DFT results

We ran DFT-r2SCAN on Na₈PdBi₇Sb₂ (No. 123) and found that its volume per atom is 27 Å^3/atom.
When lead titanium oxide (No. 38) is calculated with DFT-r2SCAN, the volume per atom is 13 Å^3/atom. Experimentally, PbTiO3 (P4mm) has a volume of 12.66 Å³/atom (90 K, diffraction).
When GaB₂F₇ (No. 5) is calculated with r²SCAN+rVV10, the volume per atom is 14 Å^3/atom.
When NaZrSe₂ (No. 166) is calculated with r²SCAN+rVV10, the volume per atom is 22 Å^3/atom.
We ran r²SCAN+rVV10 on Mg2PdIn2 (P4/mmm) and found that its volume per atom is 20 Å^3/atom.
When BaZnPF (No. 129) is calculated with r²SCAN+rVV10, the volume per atom is 20 Å^3/atom. Experiment gives it a volume of 20.42 Å³/atom (293 K, diffraction).
When P2O5 (Fdd2) is calculated with DFT-r2SCAN, the volume per atom is 13 Å^3/atom. As measured, it has a volume of 12.45 Å³/atom (diffraction).
We ran DFT-PBE on NaPtIn₂ (No. 225) and found that its volume per atom is 20 Å^3/atom.
We ran r²SCAN+rVV10 on glaserite-type tripotassium sodium diselenate (No. 164) and found that its volume per atom is 15 Å^3/atom. As measured, K3Na(SeO4)2 (P-3m1) has a volume of 16.29 Å³/atom (diffraction).
We ran DFT-r2SCAN on CaAl2Si2-type BaCd₂As₂ (No. 164) and found that its volume per atom is 28 Å^3/atom.
We ran DFT-r2SCAN on Rb2PdO2 (Immm) and found that its volume per atom is 18 Å^3/atom.
We ran DFT-r2SCAN on Ti₂PtAl (No. 59) and found that its volume per atom is 16 Å^3/atom.
We ran r²SCAN+rVV10 on Ba₂H₃I (No. 164) and found that its volume per atom is 23 Å^3/atom.
We ran DFT-r2SCAN on LiGe (No. 10) and found that its volume per atom is 16 Å^3/atom. In experiments on LiGe (I41/a), the volume is 17.23 Å³/atom (293 K, diffraction).
When Cs₂HgS (No. 156) is calculated with r²SCAN+rVV10, the volume per atom is 48 Å^3/atom.
We ran DFT-r2SCAN on CaAu2Ge2 (I4/mmm) and found that its volume per atom is 20 Å^3/atom. Measurements on CaAu2Ge2 (I4/mmm) find a volume of 20.08 Å³/atom (diffraction).